Computed values

CoO in Ama2 | r²SCAN+U | bulk modulus 185 GPa [experiment: CoO (rock salt, Fm-3m): bulk modulus 180.93 GPa (single crystal, 295 K, adiabatic, Hill average, ultrasonic pulse)]
triclinic ZnCrO₃ in P1̄ | r²SCAN+U | bulk modulus 177 GPa
orthorhombic Hf₃Fe₂Rh₃Sn₃ in Imm2 | r2SCAN | bulk modulus 155 GPa
rhombohedral V₃CS₂ in R3̄m | r2SCAN | bulk modulus 147 GPa
orthorhombic La₂FeRh₄B₄ in Fmmm | PBEsol | bulk modulus 190 GPa
Be5Te3Se2 in I-4m2 | r2SCAN | bulk modulus 66 GPa
hexagonal TaNiB in P6̄2m | r2SCAN | bulk modulus 287 GPa
rhombohedral ScAl₃O₆ in R3 | r2SCAN | bulk modulus 228 GPa
triclinic Zn₃(PO₄)₂ in P1̄ | r2SCAN | bulk modulus 89 GPa
rhombohedral CaSn₆ in R3̄m | r2SCAN | bulk modulus 41 GPa
tetragonal LiScCr₂Si₂ in P4mm | r2SCAN | bulk modulus 74 GPa
tetragonal LiBH₄ in P4₂/n | r2SCAN | bulk modulus 18 GPa [experiment: LiBH4 (Pnma): bulk modulus 14.5 GPa]
tetragonal Ba₅Mn₂Cu₂Al₂As₆Te₂ in I4̄m2 | r2SCAN | bulk modulus 50 GPa
tetragonal Ni₂VO₄ in I4₁/amd | r²SCAN+U | bulk modulus 199 GPa
Co6NiPd in Fm-3m | r2SCAN | bulk modulus 203 GPa
rhombohedral CoNi₄AsTe₂ in R3̄m | r2SCAN | bulk modulus 108 GPa